With r2SCAN+rVV10, we obtain for the Va_Ni (q = 0) defect in calcium nickel carbide (Ca2NiC2) (No. 164) (30-atom cell) a density of states within about 0.4 eV of the Fermi level of 0.488 states/eV per atom. Calculations on Co3Al intermetallic (No. 187) with r2SCAN yield a density of states within about 0.2 eV of the Fermi level of 0.719 states/eV per atom, a mean Fermi velocity of 3.070 10⁵ m/s, a spin polarisation near the Fermi level of -49.30 % and a largest spin moment on one atom of 1.887 μB. With LDA, we obtain for Zr4AsSeS4 (No. 8) (remark: doubtful: it includes the strain energy of another functional's geometry) a formation energy of -1.61 eV per atom. With PBEsol, we obtain for Mg4Ru2IrAu intermetallic (No. 12) (remark: doubtful: the average over energy may be far from the value at the Fermi level itself, and can even change the other way) a density of states within about 0.4 eV of the Fermi level of 1.047 states/eV per atom. With r2SCAN+D4, we obtain for the (311) surface of ceria (CeO2) (Fm-3m) (9.8 Å film) a theoretical smallest direct gap of 2.169 eV. When bulk CeO2 (fluorite, Fm-3m) is measured, the smallest direct gap is 3.37 eV (powder, diffuse reflectance). Calculations on the (010) surface of ordered Sn0.25Ge0.75Se0.75Te0.25 (No. 8) (8.1 Å film) with PET-OMat-S (machine-learned potential) yield a surface energy of 0.20 J/m². Calculations on a 2D form of SrO4Cl2 (No. 68) (1 layer) with HSEsol yield an ionization potential of 5.76 eV. Calculations on the Pb_Nb defect in niobium sulfide (NbS) (No. 164) (1 in 18) with HSE06 yield a substitution energy of 3.68 eV. Calculations on a thin (010)-oriented layer of ytterbium palladium silicide (YbPd2Si) (about 10 Å thick, with Ag for the outermost Pd) with PBEsol yield a mean distance to the nearest neighbour of 2.551 Å, a height between the outermost atoms of 9.773 Å and a distance from a replaced site to the nearest atom of the rest of the film of 2.504 Å. Calculations on a thin (001)-oriented layer of CoNi2 intermetallic (about 10 Å thick, with Ru for the outermost Ni) with HSE03 yield a work function of 4.85 eV. With r2SCAN, we obtain for the Co_Nb (q = 0) defect in NbRhCoGa intermetallic (No. 119) (32-atom cell) a mean outward shift of the defect site's first shell of neighbours of -0.067 Å and a largest shift of a host atom of 0.129 Å. Calculations on InAl2BN4 (No. 111) with HSE06 yield a theoretical widest gap near the Fermi level of 3.340 eV and a theoretical gap between filled and empty levels of 3.340 eV. With MS1, we obtain for Ag substituting for Pb (site 4 of 4) in Pb4SnS3Se2 (Imm2) (1 in 12) (remark: doubtful: it includes the strain energy of another functional's geometry) a substitution energy of 1.32 eV. With HSEsol+SOC, we obtain for the (110) surface of LaYRuCu intermetallic (No. 216) (9.8 Å film) a work function of 2.93 eV. Calculations on the Sb_Zn defect (12-fold site) in zirconium zinc nitride (Zr3Zn3N) (No. 227) (1 in 12) with MACE-MPA-0 (machine-learned potential) yield a substitution energy of 0.02 eV. With rev-vdW-DF2, we obtain for a 2D form of ordered Hf0.4Zr0.2Ti0.4S2 (No. 12) (1 layer) a hole mass (harmonic mean over directions) of 0.208 m_e. With rev-vdW-DF2, we obtain for hafnium titanium tin telluride (Hf2TiSnTe8) (No. 10) a density of states within about 0.4 eV of the Fermi level of 0.440 states/eV per atom. With HSE06, we obtain for Sr4PSbI2 (No. 10) a shear modulus (Hill average) of 15.81 GPa, a Young's modulus (Hill average) of 39.49 GPa, a Poisson's ratio (Hill average) of 0.249, a longitudinal speed of sound in a polycrystal of 3.366 km/s, a transverse speed of sound in a polycrystal of 1.946 km/s and an elastic Debye temperature of 191.9 K. Calculations on the (110) surface of HfFeIrGa (F-43m) (6.5 Å film) with r2SCAN yield a work function of 4.51 eV. Calculations on the Ga_Pt (q = 0) defect in ScPtGa intermetallic (No. 187) (36-atom cell, from the pure elements) with PET-OMAD-S (machine-learned potential) yield a formation energy of 0.84 eV. With PBEsol+D3(BJ), we obtain for the Va_Mg (q = 0) defect in ordered Mg0.5Hg0.5S (No. 26) (32-atom cell) (remark: doubtful: the moment doesn't fit the electron count, so bands are partly filled on this k-mesh) a theoretical widest gap near the Fermi level of 1.266 eV and a theoretical gap between filled and empty levels of 0.000 eV. Calculations on the (001) surface of RbReO4 (I41/a) (6.5 Å film) with HSE06 yield an electron affinity of 2.57 eV. With rVV10, we obtain for Zn substituting for Ga (site 1 of 3) in InGa3Te4 (P63mc) (1 in 18) a density of states within about 0.4 eV of the Fermi level of 0.103 states/eV per atom. Calculations on Sb substituting for Ti in TiS (P63/mmc) (1 in 18) with r2SCAN yield a lattice constant a of 3.291 Å, a lattice constant c of 6.523 Å, a mean distance from the doped site to its 6 nearest neighbours of 2.741 Å and a change in volume per atom of 3.162 %. Calculations on ScZr2Fe intermetallic (No. 62) with PBEsol yield a formation energy of -0.12 eV per atom. Calculations on the (110) surface of MgTi4Rh5 intermetallic (No. 123) (8.8 Å film) with optPBE-vdW yield a density of states within about 0.2 eV of the Fermi level of 0.647 states/eV per atom. Calculations on the (010) surface of Sr2AgAl intermetallic (No. 11) (7.0 Å film) with r2SCAN+SOC yield a density of states within about 0.2 eV of the Fermi level of 0.664 states/eV per atom. Calculations on the (001) surface of La5Ga2 intermetallic (No. 15) (8.7 Å film) with mBEEF (remark: doubtful: it includes the strain energy of another functional's geometry) yield a surface energy of 0.72 J/m². With PBEsol+DMFT, we obtain for Zn substituting for Co in Fe3Co4Al (P4/mmm) (1 in 16) a largest lasting moment of a d shell in the paramagnet of 2.457 μB and a largest instantaneous moment of a d shell of 2.705 μB. Calculations on Fe6CoNi3 (P4mm) with r2SCAN+rVV10 yield a density of states within about 0.4 eV of the Fermi level of 0.705 states/eV per atom, a spin polarisation near the Fermi level of -63.26 % and a largest spin moment on one atom of 2.953 μB. With r2SCAN, we obtain for Ag3In2Sn2 intermetallic (No. 12) a density of states within about 0.2 eV of the Fermi level of 0.313 states/eV per atom. With r2SCAN, we obtain for hafnium titanium tantalum nitride (HfTi2TaN4) (No. 25) a density of states within about 0.4 eV of the Fermi level of 0.396 states/eV per atom.